Computed values

hybrid DFT (HSE06) predicts that BaSr₂AlO₄F [I4/mcm] has a calculated least direct gap of 6.21 eV. r2SCAN+U gives magnesium vanadium oxide (Mg₃VO₄) [P2/c] a calculated least direct gap of 2.68 eV. Measurements on V2O3 (C2/c) find a band gap of 0.75 eV (monoclinic, antiferromagnetic insulator, single crystal, optical conductivity). Measurements on V2O3 (R-3c) find a density of 4.87 g/cm³ (293 K). r2SCANh gives vanadium sesquioxide [C2/c] a calculated least direct gap of 1.51 eV, a density of 4.97 g/cm³ and an energy above competing phases of -54 meV/atom. HSEsol predicts that copper manganese iodide (Cu₂MnI₄) [I4̄2m] has a calculated least direct gap of 3.20 eV, a density of 5.21 g/cm³ and an energy above competing phases of 29 meV/atom. hybrid DFT (HSE06) gives tantalum niobium oxide (TaNbO₄) [P2₁] a calculated least direct gap of 1.49 eV. hybrid DFT (HSE06) predicts that Zn₄Se₃S [R3m] has a calculated least direct gap of 2.48 eV. In the lab, In2Ge2O7 (C2/m) shows a band gap of 4.43 eV. hybrid DFT (HSE06) predicts that monoclinic indium germanate has a calculated least direct gap of 3.89 eV, a density of 5.67 g/cm³ and an energy above competing phases of -27 meV/atom. hybrid DFT (HSE06) predicts that NaSrBr3 [R-3] has a calculated least direct gap of 5.68 eV. hybrid DFT (HSE06) gives LiCaAs [Pnma] a calculated least direct gap of 1.86 eV. Experiment gives Sb2O3 (Pccn) a band gap of 3.32 eV (powder, UV-Vis diffuse reflectance). hybrid DFT (HSE06) predicts that valentinite (antimony trioxide) has a calculated least direct gap of 3.19 eV. hybrid DFT (HSE06) predicts that BaMo₂TeO₉ [P2₁] has a calculated least direct gap of 4.16 eV and a calculated band gap with spin-orbit coupling of 4.06 eV. hybrid DFT (HSE06) predicts that lanthanum yttrium oxide (La₃YO₆) [Cm] has a calculated least direct gap of 5.06 eV and a calculated band gap with spin-orbit coupling of 4.85 eV. DFT (r2SCAN) predicts that TiPN₃ [C2/c] (nonmagnetic calculation) has a calculated least direct gap of 1.69 eV. hybrid DFT (HSE06) gives rubidium lithium antimonide (RbLi₂Sb) [Pmmn] a calculated least direct gap of 1.41 eV and a calculated band gap with spin-orbit coupling of 1.35 eV. hybrid DFT (HSE06) gives magnesium manganese telluride (MgMnTe₂) [P4̄m2] a calculated least direct gap of 3.25 eV and a calculated band gap with spin-orbit coupling of 3.07 eV. hybrid DFT (HSE06) predicts that Ba₂O(OH)₂ [R3̄m] has a calculated least direct gap of 4.75 eV. When Ga2Se3 (Cc) is measured, the band gap is 2.28 eV (optical absorption edge). r2SCAN+rVV10 gives monoclinic gallium(III) selenide a calculated least direct gap of 1.63 eV. hybrid DFT (HSE06) predicts that Sr₂OTe [P4/nmm] has a calculated least direct gap of 2.80 eV. hybrid DFT (HSE06) predicts that Cd2ZnS3 [Imm2] has a calculated least direct gap of 2.37 eV and a calculated band gap with spin-orbit coupling of 2.35 eV. hybrid DFT (HSE06) gives Mg₂InSbN₄ [Pmn2₁] a calculated least direct gap of 2.24 eV and a calculated band gap with spin-orbit coupling of 2.24 eV.